Simulation summary

In experiments on BCl3 (P63/m) at ambient pressure, the volume is 26.21 Å³/atom (diffraction). When boron trichloride [P6_3/m] (under an applied pressure of 3 GPa) is calculated with r2SCAN+D3(BJ)-ATM, the volume is 20.9 Å³/atom.

As measured, SrZnO2 (Pnma) has a volume of 13.90 Å³/atom (diffraction). When strontium zinc oxide [R-3m] is calculated with rigid-ion Morse (force field) (remark: doubtful: it relaxed to a cell whose proportions differ from the given one's by over 8%), the volume is 19.7 Å³/atom.

When Sc3AlSi2 [Immm] is calculated with GGA-PBEsol, the volume is 18.3 Å³/atom.

When ordered PbGe0.5Sn0.5 [P3m1] ((0001) plane strained biaxially by -2.4%) is calculated with AM05, the volume is 34.0 Å³/atom.

When ordered Mg0.6Zn0.4Se [R-3m] is calculated with HSE06 hybrid DFT, the volume is 19.8 Å³/atom.

When CsTlCu2Br3Cl [P1] is calculated with PET-MAD-S 1.6 (machine-learned potential), the volume is 33.9 Å³/atom.

We ran HSE12 on Ti2AgAl3 [Cmmm] and found that its volume is 16.0 Å³/atom.

When Ge2P2Te5 [P-3m1] is calculated with sX-LDA, the volume is 25.1 Å³/atom.

When V2NiCu [P4/mmm] is calculated with r2SCAN+SOC, the volume is 11.9 Å³/atom.

When MgBeGe2As4 [I-4] is calculated with optPBE-vdW, the volume is 23.2 Å³/atom.

When Sr2MnMgO2Se2 [Cm] is calculated with GGA-PBEsol, the volume is 20.8 Å³/atom.

As measured, unstrained HgF2 (Fm-3m) has a volume of 14.17 Å³/atom (diffraction). When mercuric fluoride [Pnma] ([100] axis strained uniaxially by +2%) is calculated with HSE06 hybrid DFT, the volume is 13.8 Å³/atom.

When EuMn2Sb2 (P-3m1) is measured, the volume is 27.71 Å³/atom (diffraction). We ran r2SCAN meta-GGA on EuMn2Sb2 [P3m1] and found that its volume is 27.2 Å³/atom.

When IrPtCu6 [P4/mmm] is calculated with GGA-PBEsol, the volume is 12.2 Å³/atom.

When Ti5In [P-62m] ((0001) plane strained biaxially by -1%) is calculated with SevenNet-l3i5 (machine-learned potential), the volume is 18.0 Å³/atom.

We ran GGA-PBEsol on Ac2PH2Br [P-3m1] and found that its volume is 21.4 Å³/atom.

We ran MACE-MPA-0 (machine-learned potential) on ordered GaAs0.5Sb0.5 [P3m1] ([11-20] axis strained uniaxially by +1.2%) and found that its volume is 27.0 Å³/atom.

We ran GGA-PBEsol on Pd5ZnSe [P4/mmm] and found that its volume is 15.2 Å³/atom.

We ran HSE12 on Rb2TeF4Br2 [I4/mmm] and found that its volume is 28.4 Å³/atom.

When ZrLiSi [P-6m2] is calculated with PET-OMAD-S (machine-learned potential), the volume is 15.7 Å³/atom.

When Ag3TiRh4 [P4/mmm] is calculated with GGA-PBEsol, the volume is 14.8 Å³/atom.

We ran PET-OMAD-S (machine-learned potential) on Ge3PbC4 [Pm] and found that its volume is 14.5 Å³/atom.

Experimentally, TiNiGa (P-62m) has a volume of 14.08 Å³/atom (diffraction). When TiNiGa [I4mm] is calculated with GGA-PBEsol, the volume is 13.3 Å³/atom.

When barium aluminum niobate [Fm-3m] ([111] axis strained uniaxially by +2%) is calculated with r2SCAN meta-GGA, the volume is 12.8 Å³/atom.